{"formula": "orthorhombic Mg3O8Si2Zn", "sg": "Pmc2_1, No. 26", "xc": "DFT-PBEsol", "atomic volume [Å³/atom]": 10.4}
{"formula": "tetragonal digallium pentatelluride", "sg": "I4/m, No. 87", "xc": "DFT-r2SCAN", "atomic volume [Å³/atom]": 32.8}
{"formula": "trigonal ordered BiTe0.5Se0.5", "sg": "P3m1, No. 156", "case": "+0.75% biaxial strain in the (0001) plane", "xc": "PBE+D3(BJ)", "atomic volume [Å³/atom]": 31.3}
{"formula": "tetragonal AsBiNi2Zn2", "sg": "P4mm, No. 99", "xc": "SevenNet-l3i5 (machine-learned potential)", "remark": "doubtful: it relaxed to a cell whose proportions differ from the given one's by over 8%", "atomic volume [Å³/atom]": 16.3}
{"formula": "rhombohedral ordered Ge1.5Sn1.5N4", "sg": "R3, No. 146", "xc": "PET-OMAD-S (machine-learned potential)", "atomic volume [Å³/atom]": 13.1}
{"formula": "orthorhombic AuIn8Pd", "sg": "C222, No. 21", "xc": "DFT-PBEsol", "atomic volume [Å³/atom]": 24.0}
{"formula": "tetragonal NaPZn", "sg": "P4/nmm, No. 129", "xc": "DFT-PBEsol", "atomic volume [Å³/atom]": 18.3}
{"formula": "monoclinic As3Ga2PSb2", "sg": "Cm, No. 8", "xc": "DFT-PBEsol", "atomic volume [Å³/atom]": 23.6}
{"formula": "β′-MoO3", "sg": "P21/c", "case": "+0.5% biaxial strain in the (001) plane", "lab value": "unstrained MoO3 (P21/c): volume 13.34 Å³/atom (diffraction)", "xc": "DFT-PBEsol", "atomic volume [Å³/atom]": 13.7}
{"formula": "Si", "sg": "I-43m", "case": "+3.6% uniaxial strain along [001]", "lab value": "unstrained Si (Fd-3m): volume 20.02 Å³/atom (diffraction)", "xc": "SevenNet-l3i5 (machine-learned potential)", "atomic volume [Å³/atom]": 22.9}
{"formula": "CsCl-type CuY", "xc": "PET-OMat-S (machine-learned potential)", "atomic volume [Å³/atom]": 20.9}
{"formula": "orthorhombic Ta2W3", "sg": "Fmmm, No. 69", "case": "+1% uniaxial strain along [100]", "xc": "EAM (force field)", "atomic volume [Å³/atom]": 16.7}
{"formula": "B2 TiZn", "case": "started as Pmma", "xc": "DFT-r2SCAN", "atomic volume [Å³/atom]": 15.2}
{"formula": "hexagonal MoS2Te2W", "sg": "P-6m2, No. 187", "case": "-3% uniaxial strain along [1-100]", "xc": "rVV10", "atomic volume [Å³/atom]": 21.9}
{"formula": "cubic cadmium dichloride", "sg": "Fm-3m, No. 225", "lab value": "CdCl2 (R-3m): volume 24.94 Å³/atom (diffraction)", "xc": "DFT (LDA)", "atomic volume [Å³/atom]": 21.2}
{"formula": "Sr2ZrNbO6", "sg": "P4/mmm", "xc": "DFT-r2SCAN", "atomic volume [Å³/atom]": 13.7}
{"formula": "orthorhombic CoSmSn2", "sg": "Cmcm, No. 63", "xc": "DFT-PBE", "atomic volume [Å³/atom]": 22.3}
{"formula": "B20 nickel monosilicide", "case": "+2% uniaxial strain along [001]", "lab value": "unstrained NiSi (Pnma): volume 12.15 Å³/atom (diffraction)", "xc": "PET-OMat-S (machine-learned potential)", "atomic volume [Å³/atom]": 11.5}
{"formula": "rhombohedral NiRuSi4", "sg": "R-3m, No. 166", "case": "at 9 GPa", "xc": "DFT-PBEsol", "atomic volume [Å³/atom]": 13.2}
{"formula": "rhombohedral IrO6V3", "sg": "R3m, No. 160", "case": "+3% biaxial strain in the (0001) plane", "xc": "PET-OMAD-S (machine-learned potential)", "atomic volume [Å³/atom]": 19.6}
{"formula": "trigonal Al5C6Ga5N2", "sg": "P3m1, No. 156", "xc": "PET-OMat-S (machine-learned potential)", "atomic volume [Å³/atom]": 12.0}
{"formula": "Si2GeSn", "sg": "Pmm2", "case": "+2% uniaxial strain along [001]", "xc": "GFN1-xTB (tight binding)", "atomic volume [Å³/atom]": 24.8}
{"formula": "HfZr2N3", "sg": "P-6m2", "case": "+1% biaxial strain in the (0001) plane", "xc": "DFT-PBEsol", "atomic volume [Å³/atom]": 11.8}
{"formula": "tetragonal BaHf3O9Sr2", "sg": "P4/mmm, No. 123", "xc": "SevenNet-l3i5 (machine-learned potential)", "atomic volume [Å³/atom]": 14.4}
{"formula": "B2 platinum manganese", "lab value": "MnPt (P4/mmm): volume 13.79 Å³/atom (diffraction)", "xc": "DFT-PBE", "remark": "not the ground state", "atomic volume [Å³/atom]": 15.4}
{"formula": "tetragonal Al2NiRu", "sg": "P4/mmm, No. 123", "case": "+2% biaxial strain in the (110) plane", "xc": "DFT-PBEsol", "atomic volume [Å³/atom]": 12.9}
{"formula": "rhombohedral CoFe2Ni2", "sg": "R-3m, No. 166", "case": "-1.5% biaxial strain in the (0001) plane", "xc": "MEAM (force field)", "atomic volume [Å³/atom]": 11.1}
{"formula": "Co2Ni3Si10", "sg": "R-3m", "case": "+0.5% uniaxial strain along [0001]", "xc": "GFN1-xTB (tight binding)", "atomic volume [Å³/atom]": 14.4}
{"formula": "alpha-caustic soda", "case": "+3% biaxial strain in the (001) plane", "lab value": "unstrained NaOH (P21/m): volume 10.98 Å³/atom (diffraction)", "xc": "DFT-r2SCAN", "atomic volume [Å³/atom]": 10.9}
{"formula": "trigonal Ge11Si", "sg": "P3m1, No. 156", "case": "+0.75% uniaxial strain along [11-20]", "xc": "PET-OMat-S (machine-learned potential)", "atomic volume [Å³/atom]": 23.7}
{"formula": "hexagonal ordered CuS0.5Se0.5", "sg": "P-6m2, No. 187", "xc": "MACE-MPA-0 (machine-learned potential)", "atomic volume [Å³/atom]": 18.9}
{"formula": "Zn3In2", "sg": "R-3m", "xc": "PET-OMat-S (machine-learned potential)", "atomic volume [Å³/atom]": 21.4}